{"compound": "Tl2Au2Se3S", "space_group": "Amm2", "system": "-1.2% uniaxial strain along [010]", "method": "HSE06 hybrid DFT", "strain energy [meV atom⁻¹]": 0.331, "uniaxial tensile stress (negative in compression) [GPa]": -0.317}
{"compound": "Pd5Ru", "space_group": "P-62m, No. 189", "system": "uniaxial [11-20] strain of +3%", "method": "HSE06 hybrid DFT", "remark": "without LO-TO splitting", "highest Γ-point phonon frequency [cm⁻¹]": 213}
{"compound": "Nb5TiC3", "space_group": "R3, No. 146", "method": "r2SCAN+SOC", "atomic volume [Å^3/atom]": 13.9}
{"compound": "rutile germanium dioxide", "space_group": "P42/mnm, No. 136", "system": "under uniaxial strain of +2% in the [110] direction, other dimensions fixed", "expt.": "unstrained GeO2 (P42/mnm): static permittivity = 14.5 (single crystal, in the basal plane, infrared reflectance)", "method": "DFT (PBEsol)", "static dielectric constant κ": 15.2}